Calculated properties

* CuIn2SbSe2 (I-4m2): PBEsol (remark: without LO-TO splitting) maximum zone-center phonon frequency (no LO-TO splitting) 199 1/cm
* HgZn2SSe2 (P3m1): PBEsol (remark: without LO-TO splitting) maximum zone-center phonon frequency (no LO-TO splitting) 303 1/cm
* Sr2Mg3Ga (R-3m): HSE06 cell volume per atom 29 Å^3/atom
* TiCoAgCu (P4mm), under 8 GPa pressure: r2SCAN dilatation ΔV/V -4.812 %
* Cs2Rb2TeHI (Imm2): PET-MAD-S 1.6+D3(BJ) (machine-learned potential) E_f -1.2 eV per atom
* Nb3Ru2Cu (P4/mmm): PBEsol wavenumber of the lowest-lying optical phonon at the Brillouin zone centre (negative if imaginary) 94.40 1/cm
* In2Si2S3O3 (P1): PET-MAD-S 1.6 (machine-learned potential) wavenumber of the lowest-lying optical phonon at the Brillouin zone centre (negative if imaginary) 61.19 1/cm
* Li3Zn (I4/mmm), with the lattice vectors of Pd3Zn: PET-OMAD-S (machine-learned potential) (remark: without LO-TO splitting) maximum zone-center phonon frequency (no LO-TO splitting) 434 1/cm
* ordered Mg0.25Cd0.75S (P3m1), uniaxial strain ∥ [0001]: +3%, transverse dimensions constant: HSEsol calculated energy band gap 2.3 eV
* orthorhombic LaTaO4: HSE06 a 3.940 Å, unit cell dimension b 14.80 Å, unit-cell edge length c 5.636 Å, density 7.759 g/cm^3, average nearest-neighbor distance 2.019 Å, shortest center-to-vertex distance in the La coordination polyhedron 2.381 Å [expt.: a = 3.935, b = 14.757, c = 5.633 Å (diffraction, on the paper's own axes)]
* TiTa2W3 (Cmm2): PET-OMAD-S (machine-learned potential) E_f 0.0 eV per atom
* Sr2MgAg (P4mm): PET-OMAD-S (machine-learned potential) GH 13.48 GPa, E_VRH 33.71 GPa, C11 42.66 GPa, C12 11.48 GPa, C13 14.11 GPa, C33 37.79 GPa
* MgZnSe2 (P3m1), at 4.5 GPa: r2SCAN dilatation ΔV/V -6.658 %
* SrTiP2O8 (C2/m): PBEsol average electronic part of the relative permittivity 3.621, mean long-wavelength refractive index 1.903
* ZrTi2TaN4 (R3m): SOGGA DOS within ~0.2 eV of EF 0.396 states/eV per atom
* Sb3GaS3Se3 (R3): LDA (remark: without LO-TO splitting) maximum zone-center phonon frequency (no LO-TO splitting) 280 1/cm
* SrMg7O8 (P3m1): r²SCAN0+SOC calculated energy band gap 5.7 eV
* chalcopyrite MgGeP2, under +1.5% shear between [100] and [001]: MACE-MPA-0 (machine-learned potential) (remark: without LO-TO splitting) maximum zone-center phonon frequency (no LO-TO splitting) 340 1/cm
* Co2Al3 (P-3m1): AM05+SOC DOS within ~0.2 eV of EF 0.790 states/eV per atom
* CsLiMnTe2 (I-4m2), under biaxial strain of +1.6% in the (001) plane: PBEsol (remark: not the ground state) wavenumber of the lowest-lying optical phonon at the Brillouin zone centre (negative if imaginary) 50.59 1/cm
* BaMgAl3 (I-4m2), uniaxial strain ε = +2% along [100]: optB88-vdW calculated energy band gap 0.0 eV
* Pd4Ge (P2/m): r2SCAN cell volume per atom 16 Å^3/atom
* full-Heusler ZrNi2Sn, with the lattice vectors of NbNi2Sn: PBEsol calculated energy band gap 0.0 eV [expt.: unstrained ZrNi2Sn (Heusler, Fm-3m): band gap = 0 eV (a metal, no gap)]
* Rb2WOCl5 (I4mm), -0.75% uniaxial strain along [001]: PET-OMat-S (machine-learned potential) wavenumber of the lowest-lying optical phonon at the Brillouin zone centre (negative if imaginary) -33.32 1/cm
* Ti3Se2S4 (C2/m): rVV10 DOS within ~0.2 eV of EF 0.212 states/eV per atom
* Rb2MoI4Br2 (I4/mmm): MACE-MPA-0 (machine-learned potential) (remark: doubtful: it relaxed to a cell whose proportions differ from the given one's by over 8%) wavenumber of the lowest-lying optical phonon at the Brillouin zone centre (negative if imaginary) -25.96 1/cm
* CuCdGaTe3 (Cm): r2SCAN hole effective mass (harmonic mean over directions) 0.153 m_e, GH 21.47 GPa, E_VRH 56.14 GPa, polycrystalline Poisson's ratio ν (Hill average) 0.307, longitudinal sound velocity vl (polycrystalline) 3.637 km s⁻¹
* KLiSe (P-6m2), on the lattice of KLiS: HSE06 calculated energy band gap 3.4 eV
* rutile GeO2: r2SCAN cell volume per atom 9 Å^3/atom [expt.: volume = 9.20 Å³/atom (diffraction)]
* VMoSiGe (Pmm2): PBEsol DOS within ~0.2 eV of EF 0.667 states/eV per atom, GH 55.74 GPa, E_VRH 152.0 GPa, polycrystalline Poisson's ratio ν (Hill average) 0.364, longitudinal sound velocity vl (polycrystalline) 6.010 km s⁻¹, S-wave velocity of the polycrystalline material 2.782 km s⁻¹
* ordered In0.5Al0.5P (P-4m2): GW (G0W0@HSE06) calculated lowest direct bandgap 2.404 eV [expt.: In0.5Al0.5P (zincblende random alloy, F-43m): smallest direct gap = 2.6 eV (film, low-temperature optical absorption)]
* Ba2LaSbO6 (Fm-3m), with the lattice vectors of Ba2YSbO6: PBEsol low-frequency dielectric constant 29 [expt.: unstrained Ba2LaSbO6 (R-3): static permittivity = 15.8 (polycrystal, resonant modes of a filled microwave cavity)]